crystal & space group & system & method & result & measured \\
\hline
Ba$_3$Sn$_2$ & P4$_3$2$_1$2, #96 & (102) surface plane & r2SCAN+rVV10 & surface energy 0.60 J/m2 & - \\
Li4V5O10 & P1 & - & r2SCAN+U & shear modulus 80 GPa; Young's modulus 197 GPa & - \\
BiMoO$_4$ & Pnna, #52 & (121) surface plane & r2SCAN meta-GGA & surface energy 0.66 J/m2 & - \\
scandium monosulfide & P6$_3$/mmc, #194 & without spin polarization & r2SCAN meta-GGA & formation energy -2.06 eV/atom & ScS (Fm-3m): formation enthalpy = -413 kJ/mol (powder, 298 K, mass-loss Knudsen effusion) \\
Ti$_2$Ga$_3$Al & Cmmm, #65 & - & r2SCAN meta-GGA & formation energy -0.48 eV/atom & - \\
HfTiIr & Imma, #74 & (211) surface plane & r2SCAN meta-GGA & surface energy 2.33 J/m2 & - \\
LiNdS$_2$ & P2$_1$/c, #14 & - & r2SCAN+rVV10 & volume 20.5 Å³/atom & - \\
Ti$_2$CBi & P6$_3$/mmc, #194 & - & r2SCAN meta-GGA & formation energy -0.61 eV/atom & - \\